Calculated properties

Ir6NiGa5, film with its surfaces parallel to the (001) planes, about 13 Å thick ({110} on the underlying cubic axes), with Al for the outermost Ga by DFT-PBEsol → net magnetization 0.06 Bohr magnetons per atom
La5IrGa2 (Pbam) by DFT-HSE06 → DOS within ~0.4 eV of E_F 0.790 states/eV per atom
La3Ag2Al4, film with its surfaces parallel to the (001) planes, about 8 Å thick (on the ordered crystal's own axes), with Zn for the outermost Al by DFT (LDA) → DOS within ~0.2 eV of E_F 0.847 states/eV per atom
InMn2GaO6 (R3), F substituting for O (3-fold site), 1 in 24 by DFT-HSE06 (remark: doubtful: it includes the strain energy of another functional's geometry) → substitutional energy -1.44 eV
RbKAg2Te2 (P-3m1) by SG4 → reciprocal of the direction-averaged inverse hole effective mass 0.111 m0
ordered Mg0.25Zn0.75O (Cmmm), Cd at the Zn position (Cd_Zn) (site 2 of 2), 1 in 12 by RS-DDH → calculated widest gap in the density of states around E_F 3.224 eV, calculated HOMO-LUMO energy gap ΔE_HL 3.224 eV [observed: Mg0.25Zn0.75O (alloy, P63mc): band gap = 3.83 eV (film, optical absorption)]
RbMnVCl6 (P312), (11-20) surface, 12.6 Å film by DFT-r2SCAN → valence band maximum below the vacuum level 6.33 eV
C15 CePt2, La at the Ce position (La_Ce), 25% La by OFR2 → DOS within ~0.4 eV of E_F 1.094 states/eV per atom, spin polarisation of the electronic states near the Fermi level 48.02 %, total magnetic moment per cell 2.802 μB, largest local magnetic moment (spin contribution) 0.848 μB
Sc6Ge2PTe3 (C2/m), (010) surface, 11.8 Å film by BEEF-vdW → calculated E_gap 0.00 eV
Sr5BiAs2 (Fmmm), Sb at the As position (Sb_As), 1 in 8 by SOGGA11 → DOS within ~0.4 eV of E_F 0.302 states/eV per atom
CdZn4S2Te3 (R3m), (11-20) surface, 4.2 Å film by DFT-r2SCAN → γ_surf 0.25 J/m2
Ca2AgGaN(001) slab (P2_1/m), 7.4 Å film by vdW-DF-C09 → work function 1.40 eV
Mo3Zn (Pm-3n), vanadium at the Mo position, 1 in 24 by PET-OMat-S (machine-learned potential) → substitutional energy -0.08 eV
LaSc5Rh4 (P4/mmm), neutral Sc-on-Rh antisite defect (Sc_Rh) (site 2 of 2), 40-atom cell, from the pure elements by DFT-r2SCAN → formation energy 3.16 eV
Zn6S2SeTe3 (Cm), neutral S interstitial, 36-atom cell, from the pure elements by DFT-r2SCAN → formation energy 0.81 eV
Ru2CoNi (R-3m) by DFT-PBEsol → a 2.586 Å, c lattice constant 24.85 Å, density ρ 11.07 g cm⁻³, mean nearest-neighbour (NN) spacing 2.543 Å, shortest interatomic distance d_min 2.533 Å
Sc2AlN3 (P2_1/m) by DFT-PBEsol (remark: without LO-TO splitting) → highest-frequency Γ mode without LO–TO splitting 704 cm⁻¹
ordered LaGa0.8Al0.2(101) slab (P4/mmm), 10.9 Å film by HISS → DOS within ~0.2 eV of E_F 0.520 states/eV per atom
MgCN2 (R-3m) by PET-OMat-S (machine-learned potential) → cell volume per atom 11.2 Å³ per atom
Rb2HOCl(010) slab (P2_1/m), 6.6 Å film by DFT-HSE06 → γ_surf 0.23 J/m2
silver tetracyanoborate (AgBC4N4) (P-43m), Ga at the N position (Ga_N), 1 in 16 by DFT-HSE06 → substitutional energy 3.84 eV
Ti3MoCu2 (P4/mmm) by SevenNet-0 (machine-learned potential) → incompressibility 123 GPa
LaOH (R-3m), neutral La vacancy (V_La), 24-atom cell by DFT-PBEsol → total magnetic moment per cell 1 μB, largest local magnetic moment (spin contribution) 0.051 μB
Ba2TeH2 (I4/mmm) by DFT-r2SCAN (remark: doubtful) → reciprocal of the direction-averaged inverse hole effective mass 0.843 m0
gittinsite (CaZrSi2O7) by MACE-MPA-0 (machine-learned potential) → G_H 59.57 GPa, VRH Young's modulus 155.0 GPa, Poisson's ratio ν_H in the Hill approximation 0.301, aggregate compressional wave velocity V_P 7.727 km s⁻¹, aggregate shear-wave velocity V_S 4.121 km s⁻¹, Debye temperature from elastic constants 584.6 K
dihafnium nitride (Hf2N) (P-3m1) by MACE-MPA-0 (machine-learned potential) → enthalpy of formation -1.29 eV atom⁻¹
V5Se2S2 (C2/m), (001) surface, 19.3 Å film by DFT-PBEsol → γ_surf 0.87 J/m2
In2AlP2As (P3m1), neutral In vacancy (V_In) (site 1 of 4), 48-atom cell, from the pure elements by PET-OMat-S+D3(BJ) (machine-learned potential) → formation energy 2.69 eV
lead dioxide (PbO2) (C2/m) by r²SCAN+rVV10 (remark: doubtful: the gap is so narrow that the bands may be crossed or inverted) → calculated minimum direct band gap 0.092 eV
BiTeSe4 (P-1), 2D slab, 2 layers by r²SCAN+D3(BJ) (remark: doubtful: the cells may differ in a second way, such as a distortion that only some of them made, so their differences needn't come from the stated change) → DOS within ~0.2 eV of E_F 0.455 states/eV per atom
Ta2Co3Si (P6_3/mmc) by DFT-HSE06 → DOS within ~0.4 eV of E_F 0.602 states/eV per atom
Ti5Pt3 (P-4m2) by BEEF-vdW → DOS within ~0.4 eV of E_F 0.941 states/eV per atom